Simulation summary

Compound	Space group	System	Method	Remark	Result	experiment
VO₂	No. 87	300 K	r2SCAN+U	-	lattice contribution to the thermal conductivity parallel to a 8.8 W m-1 K-1; lattice thermal conductivity along the b axis 8.8 W m-1 K-1; lattice thermal conductivity along the c axis 20 W m-1 K-1	VO2 (P21/c): thermal conductivity = 3.5 W/(m K) (polycrystal, 99% dense, 295 K, laser flash)
Cs2AgNbSe4	Fddd	at 300 K	r2SCAN+rVV10	-	lattice thermal conductivity 0.48 W m-1 K-1; lattice thermal conductivity without isotope scattering 0.48 W m-1 K-1; lattice contribution to the thermal conductivity with 100 nm grains 0.41 W m-1 K-1; phonon thermal diffusivity Dph 0.42 mm²/s; ρc_v 1.15 MJ/(m³ K); heat-capacity-weighted anharmonic linewidth-to-frequency ratio in percent 4.8	-
sphalerite ZnTe	-	300 K	r2SCAN+rVV10	-	lattice thermal conductivity 21 W m-1 K-1; lattice thermal conductivity without isotope scattering 22 W m-1 K-1; lattice contribution to the thermal conductivity with 100 nm grains 6.9 W m-1 K-1; phonon thermal diffusivity Dph 15 mm²/s; ρc_v 1.42 MJ/(m³ K); heat-capacity-weighted anharmonic linewidth-to-frequency ratio in percent 1.1	thermal conductivity = 0.18 W/(cm K) (300 K, lattice part)
Sr₃MnTi₂O₉	No. 164	600 K	r2SCAN+U	-	lattice contribution to the thermal conductivity parallel to a 4.2 W m-1 K-1; lattice thermal conductivity along the b axis 4.2 W m-1 K-1; lattice thermal conductivity along the c axis 4.1 W m-1 K-1	-
Mn₂Ge₃O₈	No. 12	300 K	r2SCAN+U	-	lattice thermal conductivity 11 W m-1 K-1; lattice thermal conductivity without isotope scattering 11 W m-1 K-1; lattice contribution to the thermal conductivity with 100 nm grains 6.7 W m-1 K-1; phonon thermal diffusivity Dph 3.9 mm²/s; ρc_v 2.82 MJ/(m³ K); heat-capacity-weighted anharmonic linewidth-to-frequency ratio in percent 1.7	-
La₃MnFeS₇	No. 173	300 K	r²SCAN	-	lattice thermal conductivity 1.7 W m-1 K-1; lattice thermal conductivity without isotope scattering 1.7 W m-1 K-1; lattice contribution to the thermal conductivity with 100 nm grains 1.2 W m-1 K-1; phonon thermal diffusivity Dph 0.99 mm²/s; ρc_v 1.68 MJ/(m³ K); heat-capacity-weighted anharmonic linewidth-to-frequency ratio in percent 2.7	-
Co₁₀Ge₃O₁₆	No. 166	600 K	r2SCAN+U	-	lattice thermal conductivity 4.9 W m-1 K-1; lattice thermal conductivity without isotope scattering 4.9 W m-1 K-1; lattice contribution to the thermal conductivity with 100 nm grains 3.8 W m-1 K-1; phonon thermal diffusivity Dph 1.3 mm²/s; ρc_v 3.77 MJ/(m³ K); heat-capacity-weighted anharmonic linewidth-to-frequency ratio in percent 4.8	-
Nb₂₁S₈	No. 87	300 K	r²SCAN	metallic, and in good metals electrons carry most of the heat; the lattice part leaves out scattering by electrons, so may be too high	lattice thermal conductivity 8.2 W m-1 K-1; lattice thermal conductivity without isotope scattering 8.2 W m-1 K-1; lattice contribution to the thermal conductivity with 100 nm grains 5.3 W m-1 K-1; phonon thermal diffusivity Dph 3.6 mm²/s; ρc_v 2.28 MJ/(m³ K); heat-capacity-weighted anharmonic linewidth-to-frequency ratio in percent 0.74	-